First-principles data

Calculations on silver vanadium trioxide in Fd-3m (on the lattice of AgTaO3) with HSE06 yield a theoretical smallest direct gap of 2.104 eV. With SevenNet-l3i5+D3(BJ) (machine-learned potential), we obtain for Ti2HfBa3O9 in Amm2 an atomic volume of 14 Å3/atom. With LDA, we obtain for Mn3LaSi2 in P6/mmm (spins alternating (0001) planes) an atomic volume of 15 Å3/atom. With PBE, we obtain for ordered AlP0.2As0.8 in I-4 (-4.5% biaxial strain in the (001) plane, other dimensions held) an elastic strain energy of 50.94 meV/atom and an average of the two in-plane principal stresses (tension taken as positive) of -8.623 GPa. With rSCAN, we obtain for SnTaSe4 in P2/m a DOS within ~0.2 eV of EF of 0.399 states/eV per atom. With LDA, we obtain for ordered Mg0.2Zn0.8O in Cm (-1.2% biaxial strain in the (100) plane) a theoretical smallest direct gap of 1.182 eV. Experiment gives Mg0.2Zn0.8O (alloy, Fm-3m) a smallest direct gap of 4.73 eV (film, abstract says band gap). Calculations on SnGaCaH in P3m1 with PBE+D3 yield a theoretical bandgap of 0.2 eV. Calculations on SrZrO3 in Pnma with HSE06@PBE yield a theoretical bandgap of 5.7 eV. With PET-MAD-S 1.6 (machine-learned potential), we obtain for CuNb in P4/nmm a ΔHf of 0.1 eV per atom. With PBE, we obtain for Cu3Ni2 in C2/m (-2.4% biaxial strain in the (001) plane) a lattice parameter a of 7.765 Å, a length of lattice vector b of 3.505 Å, a cell parameter along the c axis of 5.597 Å, a crystallographic density Dx of 9.123 g/cm³, an average nearest-neighbor distance of 2.464 Å and a shortest Cu–neighbor distance in the first coordination shell of 2.470 Å. With SCAN, we obtain for SnPbGe2 in R3m (remark: doubtful: it includes the strain energy of another functional's geometry) a ΔHf of 0.1 eV per atom. With PBEsol, we obtain for Mg2HfZrO6 in P4/mmm a ΔHf of -2.7 eV per atom. With PBE, we obtain for Pb2Pt3TeS in R3m (-0.75% biaxial strain in the (0001) plane) a DOS within ~0.2 eV of EF of 0.284 states/eV per atom, an elastic strain energy of 0.377 meV/atom and an average of the two in-plane principal stresses (tension taken as positive) of -0.276 GPa. Calculations on spinel CaY2S4 with PET-OMAD-S+D3(BJ) (machine-learned potential) yield a G_Hill of 11.29 GPa, a VRH-averaged elastic modulus E of 31.87 GPa, a single-crystal elastic constant C11 of 90.91 GPa, a single-crystal elastic constant C12 of 30.85 GPa, a single-crystal elastic constant C13 of 58.87 GPa and a single-crystal elastic constant C33 of 61.70 GPa. Calculations on Pt3SSe3Te2 in P3m1 (+1.5% biaxial strain in the (0001) plane) with PBE yield a theoretical bandgap of 0.0 eV. Calculations on ZnFe6Si in P2/m with LDA yield an atomic volume of 11 Å3/atom.